Compound	Space group	Case	Theory	Remark	Result	measured
hexagonal RuPBr	P6̄m2, no. 187	at 1.5 GPa	HSE03	-	calculated electronic band gap 0.00 eV	-
rock-salt lead monoselenide	Fm3̄m, no. 225	-1% biaxial strain in the (001) plane	r2SCAN meta-GGA	-	mean atomic volume 28.8 A^3/atom	unstrained PbSe (Fm-3m): volume = 28.71 Å³/atom (diffraction)
GeSSe	-	nanosheet	r2SCAN meta-GGA	doubtful: it includes the strain energy of another functional's geometry	formation enthalpy -0.19 eV/atom	-
trigonal HgCdSe₂	P3m1, no. 156	at 4 GPa	MACE-MPA-0 (machine-learned potential)	-	softest optical mode frequency at q = 0 (negative if unstable) 18.39 1/cm	-